Simulation summary

formula & symmetry & case & theory & remark & result & experiment \\
\hline
Ag$_8$Sn$_3$ & #12 & - & DFT-PBEsol & - & DOS near E$_F$ (about ±0.4 eV) 0.306 states/eV per atom & - \\
Cs$_2$CaCdI$_6$ & - & (10$\bar{1}$0)-oriented film, ≈7-Å-thick layer & HISS & - & E$_{vac}$ − E$_{CBM}$ 2.3 eV & - \\
W$_4$CoCuAl$_{10}$ & #123 & - & PET-OMat-S (machine-learned potential) & - & C44 93.73 GPa; Poisson's ratio (Voigt–Reuss–Hill average) 0.242 & - \\
Mn$_2$FeAl$_3$ & #123 & Al-site Pb (Pb$_\text{Al}$) (13-fold site), substitution level 1/12 & TM & - & DOS near E$_F$ (about ±0.4 eV) 0.719 states/eV per atom; near-E$_F$ spin polarization -26.40 %; net spin magnetization integrated over the cell 21.4 Bohr magnetons; largest local spin magnetic moment μ$_{spin}$ 2.765 Bohr magnetons & - \\
CaIr$_2$SiGe (100) & #129 & 4.1 Å thick layer & DFT-HSE06 & - & calculated energy gap 0.0 eV & - \\
Pt4Cu5Al & P-1 & - & HSEsol & - & calculated energy gap 0.0 eV & - \\
Mn7CdO12 & Im-3 & neutral Mn vacancy (4-fold site), 40-atom cell & r2SCAN+rVV10 & - & DOS near E$_F$ (about ±0.4 eV) 0.172 states/eV per atom; near-E$_F$ spin polarization 99.94 %; net spin magnetization integrated over the cell 47 Bohr magnetons; largest local spin magnetic moment μ$_{spin}$ 3.574 Bohr magnetons & - \\
VSnS$_4$ (110) & #74 & 4.9 Å thick layer & DFT-PBEsol & - & vacuum work function 5.4 eV & - \\
ZrVSnSe6 & Cm & sheet, 1 layer & HSE06+D3(BJ) & - & magnetic moment per atom 0.1 μB/atom & - \\
barium indate (Ba$_2$In$_2$O$_5$) & #25 & In-site Cd (Cd$_\text{In}$) (6-fold site), doped with 12.5% cadmium & WC & - & calculated largest spacing between adjacent energy levels near the Fermi level 0.362 eV; calculated E$_{LUMO}$ − E$_{HOMO}$ 0.000 eV & Ba2In2O5 (Ima2): optical gap = 2.94 eV (at an unstated temperature, by diffuse reflectance spectroscopy, on a polycrystal) \\
Fe$_3$Pt (0001) & #166 & 3.4 Å thick layer & DFT-HSE06 & - & DOS near E$_F$ (about ±0.2 eV) 0.251 states/eV per atom; near-E$_F$ spin polarization -6.11 %; largest local spin magnetic moment μ$_{spin}$ 3.337 Bohr magnetons & - \\
Ta3O7F & Cmmm & (010) surface, 10.7 Å film & DFT-HSE06 & - & calculated energy gap 3.8 eV & - \\
Ca$_3$PdIn$_3$Sn$_2$ & #189 & - & DFT-r2SCAN & - & volume per atom 25 Å^3/atom & - \\
MnCo$_2$Ni$_2$Pt$_3$ & #8 & - & MACE-MPA-0 (machine-learned potential) & - & volume per atom 13 Å^3/atom & - \\
CoRhAs$_2$S$_2$ & #4 & - & HLE17 & - & median ħω of optical transitions 2.654 eV & - \\
Ag4Sn2Se5 & R-3m & (10-11) surface, 7.2 Å film & HISS & doubtful: it includes the strain energy of another functional's geometry & surface energy σ 0.1 J/m2 & - \\